CuAu-type In0.5Ga0.5As, +1.6% (001) biaxial strain by DFT-r2SCAN → atomic volume 26.0 Å3/atom
ScIn2P2Bi (P-6m2, #187) by PBE+D3(BJ) → atomic volume 29.5 Å3/atom
AlBAs2 (R3m, #160) by PET-OMAD-S (machine-learned potential) → atomic volume 18.2 Å3/atom
ordered Hf0.25Zr0.75O2 (C222, #21) by MACE-MPA-0 (machine-learned potential) → atomic volume 14.8 Å3/atom
ordered Mg0.25Zn0.75Te (I-42m, #121), +1.6% uniaxial strain parallel to [110] by PET-MAD-S 1.6 (machine-learned potential) → atomic volume 29.9 Å3/atom
orthorhombic InS (Pnnm), started as P21/c by DFT-PBEsol → atomic volume 23.0 Å3/atom; vs experimental value: volume 23.29 Å³/atom (diffraction)
Al2CdS4 (Fd-3m, #227), at 1.5 GPa by PET-MAD-S 1.6 (machine-learned potential) → atomic volume 19.2 Å3/atom; vs experimental value: Al2CdS4 (I-4) at ambient pressure: volume 22.82 Å³/atom (diffraction)
h-BN (P63/mmc), +2% uniaxial strain along [11-20] by rev-vdW-DF2 → atomic volume 9.1 Å3/atom; vs experimental value: unstrained BN (P63/mmc): volume 9.04 Å³/atom (diffraction)
K2Cu2Cl3Br3 (Cm, #8) by PET-OMat-S (machine-learned potential) → atomic volume 27.9 Å3/atom
KGeAsCl2 (P-6m2, #187), at 1.5 GPa by DFT-PBE → atomic volume 28.6 Å3/atom
8H-SiC (P63mc), +1% biaxial strain in the (0001) plane by PET-MAD-S 1.6 (machine-learned potential) → atomic volume 10.5 Å3/atom; vs experimental value: unstrained SiC (8-layer polytype, P63mc): volume 10.34 Å³/atom (diffraction)
Cd5HgS3Se3 (Cm), +3% biaxial strain in the (001) plane by MACE-MPA-0 (machine-learned potential) → atomic volume 29.0 Å3/atom
LuFeTe3 (Pm-3m, #221) by DFT-PBE → atomic volume 27.3 Å3/atom
Li2H2SeO5 (P21, #4), -0.8% uniaxial strain parallel to [001] by DFT-PBEsol → atomic volume 11.2 Å3/atom; vs experimental value: unstrained Li2H2SeO5 (P21): volume 11.30 Å³/atom (293 K, diffraction)
tetragonal perovskite PbTiO3 by DFT-PBE → atomic volume 14.0 Å3/atom; vs experimental value: volume 12.62 Å³/atom (298 K, diffraction)
ZrGe2N4 (R3m), +3% uniaxial strain along [0001] by PET-OMAD-S+D3(BJ) (machine-learned potential) → atomic volume 11.3 Å3/atom
BaSrMn4O8 (Immm, #71) by PBE+U → atomic volume 14.4 Å3/atom
Y2Sc3N5 (R-3m), -1.5% biaxial strain in the (0001) plane by PET-OMat-S (machine-learned potential) → atomic volume 12.5 Å3/atom
LiAu2Sb2 (I4/mmm, #139), at 0.5 GPa by DFT-PBE → atomic volume 25.4 Å3/atom
RuIr3Ni2Si3 (P3m1, #156), -1% uniaxial strain parallel to [0001] by PET-OMAD-S (machine-learned potential) → atomic volume 14.0 Å3/atom
In2Ga2Se3Te (Cm) by PBE+D3(BJ) → atomic volume 28.2 Å3/atom
AgCrTe2 (R3m), +2% biaxial strain in the (0001) plane by SevenNet-l3i5 (machine-learned potential) → atomic volume 27.2 Å3/atom
zinc-blende Si0.5Ge0.5 by DFT-PBE → atomic volume 22.4 Å3/atom
InGaPSb (Pm, #6) by DFT-PBE → atomic volume 28.2 Å3/atom
LiSbS2 (Pmmm, #47), at 4 GPa by DFT-PBEsol → atomic volume 20.3 Å3/atom
rock-salt PbSe by DFT (LDA) → atomic volume 27.4 Å3/atom; vs experimental value: volume 28.67 Å³/atom (298 K, diffraction)
GeSn2N4 (P21/m), -2% uniaxial strain along [001] by MACE-MPA-0 (machine-learned potential) → atomic volume 15.4 Å3/atom
CSi2 (I-4m2, #119) by GFN1-xTB (tight binding) → atomic volume 14.3 Å3/atom
Sn3GeO8 (Cmmm), -3% uniaxial strain along [001] by revPBE → atomic volume 11.9 Å3/atom
NiC3Sb4 (I-42m, #121), at 4 GPa by rev-vdW-DF2 → atomic volume 18.2 Å3/atom
ε-FeSi, at 4 GPa by MACE-MPA-0 (machine-learned potential) → atomic volume 10.5 Å3/atom
K2CaC2O6 (R-3m, #166) by LDA+U → atomic volume 12.8 Å3/atom; vs experimental value: volume 13.76 Å³/atom (diffraction)